At the AMSET (r2SCAN's bands fitted to HSE06's, with spin-orbit coupling) level, YMgCBr (P-3m1) (temperature: 300, bands: hse06, carriers: electrons, doping: 19) shows a ratio of POP to total scattering rate for electrons in the pristine crystal at T = 300 K of 90 % and an AMSET thermopower at n = 10¹⁹ cm⁻³ and T = 300 K of -452 μV K⁻¹. According to r2SCAN, trigonal Ba₃Ti₃O₆(BO₃)₂ (P31m) has a V/N of 12.9 Å^3/atom. In experiments on Ba3Ti3O6(BO3)2 (P-62m), the volume is 13.03 Å³/atom (diffraction).